orthorhombic V3GaC in Cmcm, orthorhombic by DFT-r2SCAN → unit-cell edge length a 2.970 Å, b-axis lattice constant 10.17 Å, unit-cell parameter c 7.938 Å
NbNi3Se4 in P-43m by DFT-r2SCAN → unit-cell edge length a 5.518 Å
La5Rh2Ge in Fmmm, As substituting for Ge, 1 in 4 by DFT-r2SCAN → unit-cell edge length a 11.36 Å, b-axis lattice constant 11.38 Å, unit-cell parameter c 13.53 Å, ⟨dNN⟩ (dopant site, 10-fold coordination) 3.374 Å, change in cell volume per atom -0.085 %
monoclinic Zr3TaSe8 in C2/m, monoclinic by r2SCAN+D3(BJ) → unit-cell edge length a 13.97 Å, b-axis lattice constant 3.695 Å, unit-cell parameter c 12.84 Å, mass per unit volume 6.133 g/cm³, nearest-neighbor distance averaged over all atoms 2.643 Å, conventional unit cell angle β 117.5 degrees
monoclinic GeCu2O4 in C2/c, monoclinic, Ge-site Zn, 1 out of 4 by DFT-r2SCAN → unit-cell edge length a 7.839 Å, b-axis lattice constant 7.822 Å, unit-cell parameter c 6.321 Å, ⟨dNN⟩ (dopant site, 4-fold coordination) 1.955 Å, change in cell volume per atom 0.234 %
hexagonal Y2Co12P7 in P-6, hexagonal, Y-site Ta (15-fold site), 1 out of 4 by DFT-r2SCAN (remark: doubtful: the cells may differ in a second way, such as a distortion that only some of them made, so their differences needn't come from the stated change) → unit-cell edge length a 8.885 Å, unit-cell parameter c 3.579 Å, change in cell volume per atom -1.882 %
hexagonal Sc10As3Se3 in P-62m, hexagonal by DFT-r2SCAN → unit-cell edge length a 7.993 Å, unit-cell parameter c 5.571 Å
Hf5ZrC6 in P-3m1 by DFT-r2SCAN → unit-cell edge length a 3.284 Å, unit-cell parameter c 16.12 Å
tetragonal ScPt6Zn in P4/mmm, tetragonal, Zn-site Ga, 1 out of 4 by DFT-r2SCAN → unit-cell edge length a 3.948 Å, unit-cell parameter c 7.837 Å, ⟨dNN⟩ (dopant site, 12-fold coordination) 2.768 Å, change in cell volume per atom 0.164 %
hexagonal Mo3GaSe3 in P6_3/m, hexagonal by DFT-r2SCAN → unit-cell edge length a 8.778 Å, unit-cell parameter c 4.497 Å
orthorhombic Ru2Cl5Br in Amm2, orthorhombic, Cl-site Te (site 1 of 3), 1 out of 20 by r2SCAN+D3(BJ) → unit-cell edge length a 5.675 Å, b-axis lattice constant 10.50 Å, unit-cell parameter c 6.257 Å, ⟨dNN⟩ (dopant site, 2-fold coordination) 2.517 Å, change in cell volume per atom 0.482 %
triclinic Sr3In7Ga4 in P-1, triclinic, In-site Cd (5-fold site), 1 out of 14 by DFT-r2SCAN → unit-cell edge length a 4.627 Å, b-axis lattice constant 9.058 Å, unit-cell parameter c 9.465 Å, ⟨dNN⟩ (dopant site, 5-fold coordination) 2.825 Å, change in cell volume per atom -0.602 %
rhombohedral CaLa2Ir in R3m, rhombohedral, La-site Sr (site 1 of 2), 1 out of 14 by DFT-r2SCAN → unit-cell edge length a 4.198 Å, unit-cell parameter c 29.95 Å, ⟨dNN⟩ (dopant site, 3-fold coordination) 3.047 Å, change in cell volume per atom 0.411 %
FeCo2Ni2 in I4mm, Au substituting for Ni (next to 4 Fe and 8 Ni), 10% Au by DFT-r2SCAN → unit-cell edge length a 2.499 Å, unit-cell parameter c 17.89 Å, ⟨dNN⟩ (dopant site, 12-fold coordination) 2.584 Å, change in cell volume per atom 2.834 %
hexagonal Pd6InSb in P-6m2, hexagonal, In-site Zn, 1 out of 6 by DFT-r2SCAN → unit-cell edge length a 5.667 Å, unit-cell parameter c 4.585 Å, ⟨dNN⟩ (dopant site, 12-fold coordination) 2.791 Å, change in cell volume per atom -0.698 %
Cu3PSe4 in Pmn21, Si substituting for P, 1 in 4 by DFT-r2SCAN → unit-cell edge length a 7.657 Å, b-axis lattice constant 6.675 Å, unit-cell parameter c 6.393 Å, ⟨dNN⟩ (dopant site, 4-fold coordination) 2.297 Å, change in cell volume per atom 0.123 %
hexagonal BaCuSn in P6_3/mmc, hexagonal, Cu-site Ni, 1 out of 8 by DFT-r2SCAN → unit-cell edge length a 4.498 Å, unit-cell parameter c 10.28 Å, ⟨dNN⟩ (dopant site, 3-fold coordination) 2.529 Å, change in cell volume per atom -0.662 %
orthorhombic CaFe2C2 in Fddd, orthorhombic by DFT-PBEsol → unit-cell edge length a 5.700 Å, b-axis lattice constant 8.299 Å, unit-cell parameter c 9.210 Å, mass per unit volume 5.360 g/cm³, nearest-neighbor distance averaged over all atoms 2.039 Å, mean bond length at the Fe site for 4-fold coordination 1.905 Å
W2Mo7Pt3 in Pm by DFT-r2SCAN → unit-cell edge length a 5.598 Å, b-axis lattice constant 3.939 Å, unit-cell parameter c 8.844 Å
hexagonal Ti4SiC2S in P-6m2, hexagonal, C-site P, 1 out of 8 by DFT-r2SCAN → unit-cell edge length a 3.169 Å, unit-cell parameter c 12.02 Å, ⟨dNN⟩ (dopant site, 6-fold coordination) 2.309 Å, change in cell volume per atom 3.042 %
tetragonal NaMnBi in P4/nmm, tetragonal by DFT-PBEsol → unit-cell edge length a 4.405 Å, unit-cell parameter c 7.566 Å [experiment: a = 4.571, c = 7.743 Å (neutron powder diffraction)]
tetragonal NaPdTl2F6 in I4/mmm, tetragonal by DFT-r2SCAN → unit-cell edge length a 5.947 Å, unit-cell parameter c 8.847 Å
monoclinic K2PbSSe in P2_1/m, monoclinic by DFT-HSE06 → unit-cell edge length a 9.120 Å, b-axis lattice constant 4.366 Å, unit-cell parameter c 9.584 Å, mass per unit volume 3.555 g/cm³, nearest-neighbor distance averaged over all atoms 2.853 Å, conventional unit cell angle β 104.0 degrees
orthorhombic Sr2MnCu3Ge4 in C222, orthorhombic by DFT-r2SCAN → unit-cell edge length a 5.998 Å, b-axis lattice constant 6.012 Å, unit-cell parameter c 10.45 Å
W2Mo in C2/m, Ta substituting for W (next to 6 Mo and 2 W), 1 in 16 by DFT-r2SCAN → unit-cell edge length a 4.476 Å, b-axis lattice constant 13.45 Å, unit-cell parameter c 3.166 Å, ⟨dNN⟩ (dopant site, 8-fold coordination) 2.760 Å, change in cell volume per atom 0.403 %
orthorhombic Y6PdNi in Pmc2_1, orthorhombic, Y-site Ti (site 2 of 4), 1 out of 24 by DFT-r2SCAN (remark: doubtful: the cells may be in different spin or electronic states, so their differences needn't come from the stated change) → unit-cell edge length a 9.761 Å, b-axis lattice constant 6.383 Å, unit-cell parameter c 6.938 Å, ⟨dNN⟩ (dopant site, 2-fold coordination) 2.653 Å, change in cell volume per atom -1.151 %
Y4BiAs2Se in P2/m, Lu substituting for Y (next to 3 As, 2 Bi and 1 Se), 1 in 16 by DFT-r2SCAN → unit-cell edge length a 7.244 Å, b-axis lattice constant 4.182 Å, unit-cell parameter c 7.305 Å, ⟨dNN⟩ (dopant site, 6-fold coordination) 2.936 Å, change in cell volume per atom -0.433 %
BaIrP in P213, C substituting for P, 1 in 16 by DFT-r2SCAN → unit-cell edge length a 6.473 Å, ⟨dNN⟩ (dopant site, 3-fold coordination) 2.044 Å, change in cell volume per atom -1.302 %
tetragonal V3Au2 in I4/mmm, tetragonal by DFT-r2SCAN → unit-cell edge length a 3.080 Å, unit-cell parameter c 15.65 Å, mass per unit volume 12.23 g/cm³, nearest-neighbor distance averaged over all atoms 2.619 Å, min. internuclear distance 2.564 Å
Zn2SnGeN4 in I-4, Sb substituting for Ge, 1 in 5 by DFT-r2SCAN → unit-cell edge length a 4.680 Å, unit-cell parameter c 9.278 Å, ⟨dNN⟩ (dopant site, 4-fold coordination) 2.021 Å, change in cell volume per atom 2.334 %
orthorhombic CaTi2O4 in Cmcm, orthorhombic by DFT-r2SCAN → unit-cell edge length a 3.072 Å, b-axis lattice constant 9.703 Å, unit-cell parameter c 10.03 Å [experiment: a = 3.136, b = 9.727, c = 9.976 Å (diffraction, on the paper's own axes)]
orthorhombic Hg5Se3Te2 in Imm2, orthorhombic by DFT-r2SCAN → unit-cell edge length a 4.494 Å, b-axis lattice constant 22.44 Å, unit-cell parameter c 6.312 Å, mass per unit volume 7.801 g/cm³, nearest-neighbor distance averaged over all atoms 2.701 Å, min. internuclear distance 2.665 Å